Calculated properties

compound, space group, case, theory, remark, result, experimental value
Sn3AlSc12, P4/mmm, -, MACE-MPA-0 (machine-learned potential), -, formation energy from the elements -0.38 eV atom⁻¹, -
Sn4GeTe5, I4, +2% (001) biaxial strain, GGA-PBEsol, doubtful: the gap is so narrow that the bands may be inverted, directionally averaged hole effective mass (harmonic mean) 0.140 mₑ, -
AlSc2Y3N6, Pmm2, -, HSE, -, theoretical band gap Eg 1.17 eV, -
Ga3InSb3As, R3m, "-3% [11-20] uniaxial strain, lateral dimensions fixed", GGA-PBEsol, -, strain energy 8.478 meV atom⁻¹; uniaxial stress (tension positive) -3.177 GPa, -
Mg2Pd6B, Fm-3m, -, HSE, -, theoretical band gap Eg 0.00 eV, -
Fe3Pt4Ga, Pmmm, -, r²SCAN, -, mean density of states in a window of roughly ±0.2 eV centred on EF 0.501 states/eV per atom; spin polarization ratio near the Fermi energy -55.26 %; maximum atom-resolved spin moment 3.343 μB; element-resolved orbital moment for the most magnetic element 0.064 μB, -
Zr4ZnCdN, P-1, -, HSE, -, mean density of states in a window of roughly ±0.4 eV centred on EF 0.555 states/eV per atom, -
chalcopyrite silver indium ditelluride, -, +0.5% (100) biaxial strain, HSE, -, c 12.89 angstrom; crystallographic density Dx 5.782 g/cm^3; mean nearest-neighbour (NN) spacing 2.814 angstrom; min. Te–1NN distance 2.813 angstrom; maximum first-shell bond length around tellurium 2.816 angstrom; strain perpendicular to the (100) plane -0.641 %, "unstrained AgInTe2 (chalcopyrite, I-42d): density 6.12 g/cm³ (X-ray); unstrained AgInTe2 (I-42d): a = 6.467, c = 12.633 Å (diffraction)"
Bi3GaS3Te3, Pm, -, r²SCAN+rVV10, -, median optical transition energy 3.095 eV, -
NS2, P42nm, -, rev-vdW-DF2, -, volume per atom 19.5 Å³ per atom, -
C4H8N2O2Se, P-1, "+3% [010] uniaxial strain, lateral dimensions fixed", rVV10, doubtful, directionally averaged hole effective mass (harmonic mean) 3.799 mₑ, -
PdSrF6, R-3, -, r²SCAN, -, isotropic shear modulus μ (Hill approximation) 8.17 GPa; E_Hill 21.95 GPa; elastic constant C11 34.40 GPa; elastic constant C12 13.74 GPa; elastic constant C13 17.98 GPa, -
Pb2FeTaO6 (lead ferrotantalate), P4/mmm, -1.2% (110) biaxial strain, PBEsol+DMFT, not the ground state, theoretical band gap Eg 0.00 eV, -
GaAl4As4Sb, Imm2, +1.5% biaxial strain in the (001) plane, GGA-PBEsol, -, volume per atom 24.4 Å³ per atom, -
Zr4N, Pm-3m, -, OFR2, -, formation energy from the elements -0.82 eV atom⁻¹, -
AlSc4Mg3, P4/mmm, -, GGA-PBEsol, -, formation energy from the elements -0.15 eV atom⁻¹, -